Computed values

GGA-PBEsol predicts that Nb₅W (P4/mmm, #123) has an atomic volume of 17.1 Å3/atom. HSE predicts that gamma-tungstic oxide has an atomic volume of 13.7 Å3/atom. In experiments on it, the volume is 13.22 Å³/atom (diffraction). r2SCAN+rVV10 predicts that WNi₄Al₃ (I4/mmm, #139) (uniaxial [001] strain of +1%) has an atomic volume of 12.3 Å3/atom. rVV10 predicts that C₅H₁₂Cl₂N₄OZn (P1̄, #2) (external pressure of 6 GPa) has an atomic volume of 8.4 Å3/atom. Experimentally, C5H12Cl2N4OZn (P-1) at ambient pressure has a volume of 11.14 Å³/atom (100 K, diffraction). LAK predicts that CsCl-type yttrium monoantimonide has an atomic volume of 28.3 Å3/atom. Experimentally, YSb (Fm-3m) has a volume of 29.28 Å³/atom (diffraction). GGA-PBEsol predicts that PdPtNi₄B₂ (Amm2, #38) (+0.8% (001) biaxial strain) has an atomic volume of 10.3 Å3/atom. GGA-PBEsol gives La5TlSe4 (I4/m) an atomic volume of 28.6 Å3/atom. GFN1-xTB (tight binding) gives WSSe (P3m1) (P3m1 order with 33% unlike pairs) (remark: doubtful: it relaxed to a cell whose proportions differ from the given one's by over 8%) an atomic volume of 17.7 Å3/atom. PET-OMat-S (machine-learned potential) gives hexagonal close-packed wolfram an atomic volume of 16.6 Å3/atom. In experiments on W (Im-3m), the volume is 15.85 Å³/atom (diffraction). HSE predicts that RbNaCu2H4 (F-43m) has an atomic volume of 13.8 Å3/atom. HSE gives AgAu₇CuSn₂ (Cm, #8) (uniaxial [100] strain of -0.75%) an atomic volume of 18.8 Å3/atom. PET-MAD-S 1.6 (machine-learned potential) predicts that Cu2CdSnS2Se2 (P1) (P1 order with 67% unlike pairs) has an atomic volume of 22.8 Å3/atom.